Simulation summary

Within PBEsol, Cu$_3$AuInSn in P3m1 (remark: doubtful: the cell is unstable against strain in DFT) is found to have an elastic modulus C$_{11}$ of 128.9 GPa, an elastic modulus C$_{12}$ of 129.9 GPa, an elastic modulus C$_{13}$ of 80.01 GPa, an elastic modulus C$_{33}$ of 180.7 GPa and an elastic modulus C$_{44}$ of 2.98 GPa.

Within PBEsol, NbVO$_5$ in Pmn2$_1$ (+2.4% (001) biaxial strain) is found to have a calculated energy band gap of 1.75 eV.

ordered Rb$_3$Au$_2$Br$_{0.5}$Cl$_{0.5}$ in I4/mmm was studied in MACE-MPA-0 (machine-learned potential), where its volume equals 35.5 Å3/atom.

YTaN$_2$ in P6$_3$/mmc (using the ScTaN$_2$ cell parameters) was studied in PBEsol (remark: doubtful), where its electrical resistivity at 300 K equals 19.8 μΩ-cm.

Within OFR2, ZrMoSe$_3$Te in P3m1 (+1% (0001) biaxial strain) is found to have a density of states N(E) averaged over approximately E$_F$ ± 0.2 eV of 0.337 states/eV per atom.

Within r2SCAN, InTaF$_6$ in R$\bar{3}$m is found to have a crystallographic density D$_x$ of 5.026 g/cc, a mean NN distance of 2.033 Å and a lattice parameter along the a axis of 7.703 Å.

AgGeP in R3m was studied in PET-OMAD-S (machine-learned potential), where its volume equals 21.6 Å3/atom.

Within r2SCAN, AlBAsSb in Pmm2 (+1% biaxial strain in the (001) plane) (remark: without LO-TO splitting) is found to have a top zone-centre optical mode of 559 cm⁻¹.

ZrNbB$_4$ in Pmma (2:2 superlattice) was studied in PET-OMat-S (machine-learned potential), where its B$_0$ equals 246 GPa.

Zr$_2$O in P$\bar{3}$m1 was studied in r2SCAN (remark: without LO-TO splitting), where its top zone-centre optical mode equals 405 cm⁻¹.

Rb$_2$LiBi in Cmcm (+2% (001) biaxial strain, out-of-plane dimension fixed) was studied in r2SCAN, where its E(ε) − E(0) equals 2.939 meV atom⁻¹ and its mean in-plane normal stress in the tension-positive convention equals 0.539 GPa.

CdPSeTe$_2$ in C2/m was studied in PBE0, where its calculated energy band gap equals 2.23 eV.

ordered Sc$_{0.5}$Al$_{0.5}$N in R$\bar{3}$m (+2% (0001) biaxial strain) was studied in mBJ, where its calculated energy band gap equals 1.40 eV.

Within PET-MAD-S 1.6 (machine-learned potential), RhPdZnAl in P4mm (+1.5% uniaxial strain parallel to [110]) is found to have a min. optical phonon freq. at Γ (imag. as negative) of 113.9 cm⁻¹.

Sr$_2$CuPbTe$_4$ in P2/m was studied in optPBE-vdW, where its density of states N(E) averaged over approximately E$_F$ ± 0.2 eV equals 0.644 states/eV per atom.

ordered Hg$_{0.5}$Zn$_{0.5}$S$_{0.5}$Se$_{0.5}$ in R3m was studied in r²SCAN+SOC, where its volume equals 24.2 Å3/atom.

Ba$_2$LaVO$_6$ in Fm$\bar{3}$m was studied in PBEsol, where its calculated energy band gap equals 1.55 eV.

Within PBEsol, In2C3N6 in R-3c is found to have a highest zone-center phonon frequency of the computed cell of 2222 cm⁻¹.

ordered Ga$_2$SnTe$_{0.5}$S$_{0.5}$ in I$\bar{4}$ was studied in TM (remark: doubtful: the gap is so narrow that the bands may be inverted), where its harmonic average of the effective mass of holes over crystal directions equals 0.076 mₑ.

In experiments on MoTe2 (P63/mmc), the band gap is 0.83 eV (2H hexagonal). Within HSE06, alpha-MoTe$_2$ is found to have a calculated energy band gap of 1.20 eV.

Within r2SCAN, Sc6SiGeC2 in Fm-3m (+0.8% biaxial strain in the (001) plane) is found to have a volume of 17.6 Å3/atom.

Mg$_2$TiGeO$_6$ in C2/m was studied in HSE06, where its calculated energy band gap equals 3.83 eV.

CdBe$_3$SeTe$_3$ in Amm2 was studied in r2SCAN, where its crystallographic density D$_x$ equals 5.168 g/cc, its mean NN distance equals 2.398 Å, its lattice parameter along the a axis equals 4.070 Å, its length of lattice vector b equals 8.149 Å, its c-axis lattice parameter equals 11.65 Å and its average distance from the Be site to its 4 nearest neighbors equals 2.449 Å.

Within HSE06, Heusler NbNi$_2$Ga is found to have a volume of 13.0 Å3/atom.